{"formula": "2H-TaSe2", "sg": "P63/mmc", "case": "(0001) surface", "xc": "r2SCAN+rVV10", "ionization potential [eV]": 5.71}
{"formula": "MoPd₂ intermetallic", "sg": "C2/m", "xc": "DFT-r2SCAN", "shear modulus of elasticity [GPa]": 72, "Young's modulus (Y) [GPa]": 194}
{"formula": "HgCd₃Ge₂Si₂P₈", "sg": "P4̄", "xc": "DFT-r2SCAN", "shear modulus of elasticity [GPa]": 41, "Young's modulus (Y) [GPa]": 105}
{"formula": "hafnium niobium selenide HfNb₃Se₂", "sg": "C2/m", "case": "(001)-oriented surface", "xc": "r2SCAN+rVV10", "surface energy γ [J/m^2]": 0.59}
{"formula": "MnRu₂Ga₃ intermetallic", "sg": "C2", "xc": "DFT-r2SCAN", "shear modulus of elasticity [GPa]": 52, "Young's modulus (Y) [GPa]": 143}
{"formula": "SrO", "sg": "P-3m1", "xc": "DFT-r2SCAN", "mean atomic volume [Å³/atom]": 17.1, "lab value": "SrO (Fm-3m): volume = 17.19 Å³/atom (298 K, diffraction)"}
{"formula": "MgHf₄Nb₆Sn₄C₈(001)", "sg": "P2/m", "xc": "DFT-r2SCAN", "E_vac − EF [eV]": 4.14}
{"formula": "Mg₃B₂N₄", "sg": "Ccce", "xc": "DFT-HSE06", "calculated band-gap energy [eV]": 3.03}
{"formula": "Hg₂SbF₆", "sg": "P1̄", "xc": "DD-RSH-CAM with spin-orbit coupling", "calculated DD-RSH-CAM minimum direct gap minus fundamental gap [eV]": 0.22}
{"formula": "tantalum molybdenum oxide Ta₂MoO₆", "sg": "P3̄1m", "xc": "r2SCAN+U+rVV10", "formation energy from the elements [eV atom⁻¹]": -2.71}
{"formula": "praseodymium ruthenium germanide Pr₃Ru₄Ge₁₃", "sg": "Pm3̄n", "xc": "DFT-r2SCAN", "mean atomic volume [Å³/atom]": 19.0}
{"formula": "rubidium strontium niobium oxide RbSr₃Nb₈O₁₆", "sg": "P2₁/m", "xc": "DFT-r2SCAN", "ρ [g/cc]": 5.76, "energy relative to the most stable decomposition products [meV atom⁻¹]": 2, "cohesive energy [eV atom⁻¹]": 6.49, "density of states at the Fermi level [per eV per atom]": 0.08}
{"formula": "rubidium titanium nitride RbTi₃N₄", "sg": "R3̄m", "xc": "DFT-r2SCAN", "formation energy from the elements [eV atom⁻¹]": -1.47}
{"formula": "Sc₂PN", "sg": "P6₃/mmc", "xc": "DFT-r2SCAN", "shear modulus of elasticity [GPa]": 85, "Young's modulus (Y) [GPa]": 212}
{"formula": "TiPt₆Sn intermetallic", "sg": "R3̄m", "xc": "DFT-r2SCAN", "mean atomic volume [Å³/atom]": 15.7}
{"formula": "Sc₆As₅Se", "sg": "P6̄m2", "xc": "DFT-r2SCAN", "mean atomic volume [Å³/atom]": 20.7}
{"formula": "FeAg₆Al₂ intermetallic", "sg": "I4/mmm", "xc": "DFT-r2SCAN", "ρ [g/cc]": 8.85, "cohesive energy [eV atom⁻¹]": 3.31, "density of states at the Fermi level [per eV per atom]": 0.244}
{"formula": "AgZn₆AlTe₂S₆", "sg": "Fmm2", "xc": "DFT-HSE06", "calculated band-gap energy [eV]": 2.50}
{"formula": "double perovskite Ca₂AlNbO₆", "case": "point defect V_O×, O-rich", "xc": "DFT-HSE06", "ΔEf [eV]": 6.62}
{"formula": "Mn₂(TeO₃)₃", "sg": "P2₁2₁2₁", "xc": "DFT-r2SCAN", "bulk modulus B [GPa]": 69}
{"formula": "MgFe₂O₄ (magnesium ferrite)", "sg": "Imma", "case": "element: O", "xc": "DFT-r2SCAN", "surface oxygen vacancy formation energy [eV]": 3.46}
{"formula": "Fe₂Al₅ intermetallic", "sg": "P6₃/mmc", "case": "(101̄0)-oriented surface", "xc": "DFT-r2SCAN", "surface energy γ [J/m^2]": 1.66}
{"formula": "Ca₂₃PtSb₈(BO₃)₈", "sg": "P6̄m2", "xc": "r2SCANh", "magnetic moment per atom [Bohr magnetons per atom]": 0.00}
{"formula": "Mg8Zn8Sn7Ge9AsN31", "sg": "P1", "case": "(100) surface", "xc": "DFT-r2SCAN", "remark": "may be polar", "surface energy γ [J/m^2]": 1.60}
{"formula": "lithium samarium iron oxide LiSm₂FeO₆", "sg": "P2₁/c", "xc": "r2SCAN+U", "shear modulus of elasticity [GPa]": 72, "Young's modulus (Y) [GPa]": 180}
{"formula": "LiMg3NiO5", "sg": "Cm", "xc": "r2SCAN+U", "maximum local magnetic moment [Bohr magnetons]": 0.96, "magnetisation μ0M [T]": 0.00, "energy by which FM order is favored over the best competing order [meV per magnetic atom]": -86}
{"formula": "AuGe₇V₁₆O₄₈", "sg": "P1", "xc": "r2SCAN+U", "shear modulus of elasticity [GPa]": 80, "Young's modulus (Y) [GPa]": 210}
{"formula": "sodium praseodymium telluride NaPrTe₂", "sg": "Fd3̄m", "xc": "G0W0 from r2SCAN", "remark": "4f levels left out", "calculated electronic energy gap Eg in the G0W0 approximation [eV]": 2.27}
{"formula": "calcium niobium oxide CaNb₂O₄", "sg": "Cmm2", "xc": "DFT-HSE06", "calculated minimum direct band gap [eV]": 2.43}
{"formula": "chromium vanadium oxide CrVO₃", "sg": "Ibca", "xc": "r2SCAN+U", "bulk modulus B [GPa]": 216}
{"formula": "Sr₃AlZrTaO₉", "sg": "P3m1", "xc": "DFT-r2SCAN", "bulk modulus B [GPa]": 176}
{"formula": "Ti₂TaNb₂O₇(PO₄)₃", "sg": "P1", "xc": "DFT-HSE06", "calculated minimum direct band gap [eV]": 3.68}